With rVV10, we obtain for C<sub>5</sub>RuSe<sub>5</sub> (space group C2/c, #15) (at 2 GPa) an average volume per atom of 22 Å^3/atom.
Calculations on AsC<sub>2</sub>Nb<sub>4</sub>Zn (space group P-6m2, #187) (+1.5% biaxial strain in the (0001) plane) with MACE-MPA-0 (machine-learned potential) yield an average volume per atom of 15 Å^3/atom.
Calculations on GeH<sub>6</sub>Sr (space group Fm-3m, #225) with r²SCAN yield an average volume per atom of 16 Å^3/atom.
With r²SCAN, we obtain for V2Ni3Pd3 (space group Fmmm) an average volume per atom of 13 Å^3/atom.
Calculations on LiPt<sub>8</sub> (space group I4/mmm, #139) with r²SCAN yield an average volume per atom of 15 Å^3/atom.
With rev-vdW-DF2, we obtain for HfS2Br2 (space group C2/m) (+1.5% biaxial strain in the (001) plane) an average volume per atom of 27 Å^3/atom.
With PET-OMat-S (machine-learned potential), we obtain for ordered Mg<sub>0.5</sub>Hg<sub>0.25</sub>Zn<sub>0.25</sub>Se<sub>0.25</sub>Te<sub>0.75</sub> (space group Pm, #6) an average volume per atom of 32 Å^3/atom.
With r²SCAN, we obtain for O<sub>2</sub>Sn (space group I4/m, #87) an average volume per atom of 15 Å^3/atom. In the lab, O2Sn (P42/mnm) shows a volume of 11.91 Å³/atom (diffraction).
Calculations on Si<sub>2</sub>VZr<sub>2</sub> (space group P4/mbm, #127) with PBEsol yield an average volume per atom of 17 Å^3/atom.
Calculations on ordered InGaSn<sub>0.5</sub>Ge<sub>0.5</sub>Te<sub>3</sub> (space group Amm2, #38) with PET-OMat-S (machine-learned potential) yield an average volume per atom of 29 Å^3/atom.
Calculations on scheelite O<sub>4</sub>SrW (+3% uniaxial strain along [110]) with HSE06 yield an average volume per atom of 15 Å^3/atom.
With PBEsol, we obtain for ordered ZnS<sub>0.5</sub>Se<sub>0.5</sub> (space group R3m, #160) an average volume per atom of 21 Å^3/atom.
Calculations on CuIn<sub>2</sub>NaSe<sub>4</sub> (space group Ama2, #40) with r²SCAN yield an average volume per atom of 28 Å^3/atom.
Calculations on CCr<sub>2</sub>Ga MAX phase (+3% uniaxial strain along [0001]) with r²SCAN yield an average volume per atom of 11 Å^3/atom.
With SG4, we obtain for ordered Ba<sub>0.5</sub>Sr<sub>0.5</sub>In<sub>2</sub>O<sub>4</sub> (space group P-31m, #162) an average volume per atom of 18 Å^3/atom.
With r²SCAN, we obtain for Pb<sub>3</sub>Te<sub>5</sub>Zn<sub>2</sub> (space group R-3m, #166) an average volume per atom of 30 Å^3/atom.
Calculations on ordered Zn<sub>0.5</sub>Cd<sub>0.5</sub>H<sub>2</sub>F<sub>4</sub> (space group F222, #22) with PBEsol yield an average volume per atom of 9 Å^3/atom.
Calculations on Bi<sub>2</sub>MgO<sub>6</sub> (space group P-31m, #162) with MACE-MPA-0 (machine-learned potential) yield an average volume per atom of 14 Å^3/atom.
With r²SCAN, we obtain for GaPdPt<sub>2</sub>Sc<sub>4</sub> (space group R-3m, #166) (-1.5% uniaxial strain along [0001]) an average volume per atom of 18 Å^3/atom.
Calculations on In<sub>2</sub>Se<sub>4</sub>Zn (space group R3m, #160) (+3% biaxial strain in the (0001) plane) with vdW-DF2 yield an average volume per atom of 31 Å^3/atom. Measurements on unstrained In2Se4Zn (I-4) find a volume of 26.60 Å³/atom (diffraction).
With PBEsol, we obtain for Mn<sub>3</sub>Pt<sub>5</sub> (space group P2/m, #10) an average volume per atom of 14 Å^3/atom.
Calculations on GaSr<sub>3</sub> (space group P4/mmm, #123) with r²SCAN yield an average volume per atom of 42 Å^3/atom.
With PBEsol+U, we obtain for BiCu<sub>2</sub>NdO<sub>2</sub>Se<sub>2</sub> (space group P4mm, #99) an average volume per atom of 17 Å^3/atom.
Calculations on In<sub>2</sub>NZr<sub>6</sub> (space group P4/mmm, #123) with PET-OMat-S (machine-learned potential) yield an average volume per atom of 20 Å^3/atom.
Calculations on face-centered cubic Pt with EAM (force field) yield an average volume per atom of 15 Å^3/atom. Measurements on it find a volume of 15.09 Å³/atom (diffraction).
Calculations on Bi<sub>2</sub>HgSn (space group Fm-3m, #225) with PBEsol yield an average volume per atom of 28 Å^3/atom.
With PBEsol, we obtain for monoclinic BaBiO<sub>3</sub> (space group C2/m, #12) (at 12 GPa) an average volume per atom of 15 Å^3/atom. In experiments on BaBiO3 (C2/m) at ambient pressure, the volume is 16.42 Å³/atom (diffraction).
With rev-vdW-DF2, we obtain for Br<sub>3</sub>ClH<sub>2</sub>Sc<sub>2</sub> (space group P3m1, #156) an average volume per atom of 19 Å^3/atom.
Calculations on AlF<sub>3</sub>Nb (space group Pm-3m, #221) with PBEsol yield an average volume per atom of 15 Å^3/atom.
With HSE06, we obtain for AlMnNb<sub>6</sub> (space group Pm-3, #200) an average volume per atom of 17 Å^3/atom.
Calculations on Mg5Ir6Al (space group Immm) with PET-OMat-S (machine-learned potential) yield an average volume per atom of 15 Å^3/atom.
With PBEsol, we obtain for B<sub>2</sub>Nb<sub>4</sub>PtSe (space group P-6m2, #187) an average volume per atom of 15 Å^3/atom.